{"formula": "WO", "sg": "Pm-3m", "xc": "r2SCAN", "energy of formation [eV/atom]": -1.12}
{"formula": "NaHfSe2", "sg": "P63/mmc", "xc": "r²SCAN+rVV10", "energy of formation [eV/atom]": -1.45}
{"formula": "KNa2BAs2", "sg": "I4/mmm", "xc": "r²SCAN+rVV10", "energy of formation [eV/atom]": -0.40}
{"formula": "ordered Mg0.75Zn0.25O", "sg": "Cmmm", "xc": "HSE06", "energy of formation [eV/atom]": -2.46}
{"formula": "LiPmCu2As2", "sg": "P-3m1", "xc": "r2SCAN", "energy of formation [eV/atom]": -0.85}
{"formula": "Cs2SnO2", "sg": "P212121", "xc": "r²SCAN+rVV10", "energy of formation [eV/atom]": -1.58}
{"formula": "CdSb2Br2", "sg": "R-3m", "xc": "r²SCAN+rVV10", "energy of formation [eV/atom]": -0.59}
{"formula": "Ca2CdIn", "sg": "Fm-3m", "xc": "r2SCAN", "energy of formation [eV/atom]": -0.50}
{"formula": "LiGa2Ge2", "sg": "P3m1", "xc": "r²SCAN+rVV10", "energy of formation [eV/atom]": -0.14}
{"formula": "Mg2IrSi", "sg": "P63/mmc", "xc": "r2SCAN", "energy of formation [eV/atom]": -0.64}
{"formula": "K2AgVS4", "sg": "Fddd", "xc": "r²SCAN+rVV10", "energy of formation [eV/atom]": -1.11}
{"formula": "Lu2NiPd", "sg": "R-3m", "xc": "r2SCAN", "energy of formation [eV/atom]": -0.67}
{"formula": "Ba2LuIrO6", "sg": "Fm-3m", "xc": "r2SCAN", "energy of formation [eV/atom]": -2.63}
{"formula": "ilmenite-type CaPbO3", "xc": "HSE06", "energy of formation [eV/atom]": -1.75}
{"formula": "NaAl2Ge2", "sg": "P-3m1", "xc": "r2SCAN", "energy of formation [eV/atom]": -0.12}
{"formula": "Na11Ni4Ga2Al", "sg": "P-4m2", "xc": "r²SCAN+rVV10", "energy of formation [eV/atom]": -0.11}
{"formula": "RbSnF3", "sg": "R3c", "xc": "rev-vdW-DF2", "energy of formation [eV/atom]": -2.60}
{"formula": "Hg5SbTe4", "sg": "R3m", "case": "non-spin-polarized", "xc": "r²SCAN+rVV10", "energy of formation [eV/atom]": -0.08}
{"formula": "Na5H(OH)4", "sg": "C2", "xc": "r2SCAN", "energy of formation [eV/atom]": -1.27}
{"formula": "Li2TlGe", "sg": "Fm-3m", "xc": "r2SCAN", "energy of formation [eV/atom]": -0.21}
{"formula": "Y4Cu2O9", "sg": "I-42m", "case": "no spin", "xc": "r²SCAN+rVV10", "energy of formation [eV/atom]": -2.74}
{"formula": "InTe", "sg": "R3m", "lab value": "InTe (I4/mcm): formation enthalpy = -71.2 kJ/mol (298.15 K, direct synthesis in a calorimetric bomb)", "xc": "HSE06", "energy of formation [eV/atom]": -0.46}
{"formula": "Li3SbS4", "sg": "Pmn21", "xc": "r²SCAN+rVV10", "energy of formation [eV/atom]": -0.99}
{"formula": "BeC4O4", "sg": "I-4", "xc": "r2SCAN", "energy of formation [eV/atom]": -1.02}
{"formula": "KHBr2", "sg": "I4/mcm", "xc": "HSE06", "energy of formation [eV/atom]": -1.09}
{"formula": "Cs3Hg2Cl7", "sg": "I4/mmm", "xc": "r²SCAN+rVV10", "energy of formation [eV/atom]": -1.65}
{"formula": "LuYCo4", "sg": "F-43m", "xc": "r2SCAN", "energy of formation [eV/atom]": -0.14}
{"formula": "SrCu2O2", "sg": "Fmmm", "xc": "r2SCAN", "energy of formation [eV/atom]": -1.36}
{"formula": "CaMgPH", "sg": "P3m1", "xc": "r2SCAN", "energy of formation [eV/atom]": -0.87}
{"formula": "La3Pd2Al7", "sg": "R-3m", "xc": "PBEsol", "energy of formation [eV/atom]": -0.68}
{"formula": "HfN", "sg": "P63/mmc", "lab value": "HfN (Fm-3m): formation enthalpy = -368.84 kJ/mol (298 K)", "xc": "r²SCAN+rVV10", "energy of formation [eV/atom]": -1.96}
{"formula": "Y2WSiO8", "sg": "I-4", "xc": "HSE06", "energy of formation [eV/atom]": -3.06}